Calculated properties

crystal	symmetry	case	theory	remark	result	expt.
wurtzite ZnO	-	-	PBEsol	-	hole effective mass mh* harmonically averaged over directions 0.401 mₑ	hole mass 0.59 m_e (wurtzite, single value)
Li3AsO4	P-43n, No. 218	(001) in-plane biaxial strain of -3%	r2SCAN	-	hole effective mass mh* harmonically averaged over directions 1.702 mₑ; 50th-percentile optical transition energy 11.04 eV; E_strained − E_unstrained 10.72 meV per atom; average in-plane stress (σxx + σyy)/2 (tensile > 0) -5.390 GPa	-
Li2Si3O7	Pbcm	-0.8% uniaxial strain along [100]	PBEsol	doubtful	hole effective mass mh* harmonically averaged over directions 4.649 mₑ	-
Lu2SeO5	Aem2, No. 39	in the unit cell of Bi2SeO5	rVV10	doubtful	hole effective mass mh* harmonically averaged over directions 6.860 mₑ	-
Ga2Si2O7	C2/m, No. 12	-3.6% strain applied along the [001] axis	GLLB-SC	doubtful: the differences between the cells may be largely numerical noise or rounding	hole effective mass mh* harmonically averaged over directions 1.684 mₑ	-
KNaSr2Cl6	R3	+2.25% uniaxial strain along [11-20]	r2SCAN	doubtful	hole effective mass mh* harmonically averaged over directions 1.662 mₑ	-
Li2InNiF8	Cmmm	at 6 GPa	r2SCAN	doubtful	hole effective mass mh* harmonically averaged over directions 4.045 mₑ	-
PbCd2SeTe2	P3m1, No. 156	under 2 GPa	SCAN+rVV10	-	hole effective mass mh* harmonically averaged over directions 0.325 mₑ	-
CaPtO3	P63mc, No. 186	-	r2SCAN	-	hole effective mass mh* harmonically averaged over directions 1.840 mₑ	-
YSc2Al2N5	R3m, No. 160	-	PBEsol	doubtful: the gap is so narrow that the bands may be inverted	hole effective mass mh* harmonically averaged over directions 0.432 mₑ	-
HfO3	Cmcm	+1% biaxial strain in the (010) plane	LDA	doubtful	hole effective mass mh* harmonically averaged over directions 3.016 mₑ	-
Ag2MgSiO4	I-4, No. 82	-	TASK	doubtful	hole effective mass mh* harmonically averaged over directions 2.436 mₑ	-
WO3	P-421m	-1.6% uniaxial strain along [001]	optB88-vdW	doubtful	hole effective mass mh* harmonically averaged over directions 1.745 mₑ	-
C3Br5AuClN	P21/m	-	r2SCAN+D4	doubtful: the cell's symmetry or starting geometry may have kept it from a lower structure	hole effective mass mh* harmonically averaged over directions 2.353 mₑ	-
α-KrF2	-	under 1 GPa	HSE06+D3	doubtful	hole effective mass mh* harmonically averaged over directions 3.143 mₑ	-
La3Y2GaO9	P3m1	-	BEEF-vdW	doubtful	hole effective mass mh* harmonically averaged over directions 7.473 mₑ	-
Cu3AgCd2Si2S4Te4	C2, No. 5	-	LDA	doubtful: the gap is so narrow that the bands may be inverted	hole effective mass mh* harmonically averaged over directions 0.468 mₑ	-
chalcopyrite CuGaTe2	-	-1.5% strain applied along the [100] axis	GLLB-SC	-	hole effective mass mh* harmonically averaged over directions 0.154 mₑ	CuGaTe2 (I-42d): hole mass 0.65 m_e (powder, doped, 300 K, density-of-states mass from measured Seebeck and Hall data)
SrHOCl	P63mc, No. 186	-	PBEsol+D3	doubtful	hole effective mass mh* harmonically averaged over directions 1.808 mₑ	-
C16H10CdN4O2	P-1	-	r2SCAN+D3(BJ)	-	hole effective mass mh* harmonically averaged over directions 2.284 mₑ; shear modulus (VRH average) 7.49 GPa; VRH Young's modulus 19.62 GPa; isotropic Poisson ratio (VRH) 0.310	-
pyrite-type MgTe2	-	-	PBEsol+SOC	doubtful	hole effective mass mh* harmonically averaged over directions 0.501 mₑ	-
C16H4Cl4N4	P-1, No. 2	(001) in-plane biaxial strain of -0.5%	HSE06+D3(BJ)	doubtful	hole effective mass mh* harmonically averaged over directions 1.210 mₑ	-
C8H7ClO2Ru	P-1, No. 2	(001) in-plane biaxial strain of +1%	rVV10	doubtful: the cell isn't fully relaxed	hole effective mass mh* harmonically averaged over directions 7.719 mₑ; E_strained − E_unstrained 0.131 meV per atom; average in-plane stress (σxx + σyy)/2 (tensile > 0) 0.229 GPa	-
B1 AlN	-	-	TASK	-	hole effective mass mh* harmonically averaged over directions 0.574 mₑ	-
La2SiO5	C2/c, No. 15	(001) in-plane biaxial strain of +1.5%	PBEsol	-	hole effective mass mh* harmonically averaged over directions 2.136 mₑ; E_strained − E_unstrained 3.358 meV per atom; average in-plane stress (σxx + σyy)/2 (tensile > 0) 2.246 GPa	-
Cs2AuAs	Cmcm, No. 63	-	TASK	-	hole effective mass mh* harmonically averaged over directions 1.249 mₑ	-
orpiment (As2S3)	P21/c	-3.6% uniaxial strain along [001]	r2SCAN+D3(BJ)	-	hole effective mass mh* harmonically averaged over directions 1.535 mₑ; E_strained − E_unstrained 8.279 meV per atom; stress along the uniaxial loading direction (positive for tension) -2.948 GPa	-
AlB2N3	Cm	at 3 GPa	r2SCAN+rVV10	doubtful	hole effective mass mh* harmonically averaged over directions 1.064 mₑ	-
C2H3AgClN	P21/m, No. 11	under 4.5 GPa	SG4	-	hole effective mass mh* harmonically averaged over directions 1.900 mₑ	-
Cd6S2Se3Te	Pm, No. 6	-0.8% strain applied along the [001] axis	r2SCAN	-	hole effective mass mh* harmonically averaged over directions 0.304 mₑ; E_strained − E_unstrained 0.425 meV per atom; stress along the uniaxial loading direction (positive for tension) -0.467 GPa	-
Zn2SiO4	I-42d	-2% uniaxial strain along [001]	TPSS	doubtful	hole effective mass mh* harmonically averaged over directions 2.668 mₑ	-
Sr3TiGeO7	I4mm, No. 107	in the unit cell of Sr3TiSnO7	r2SCAN+rVV10	doubtful	hole effective mass mh* harmonically averaged over directions 1.667 mₑ	-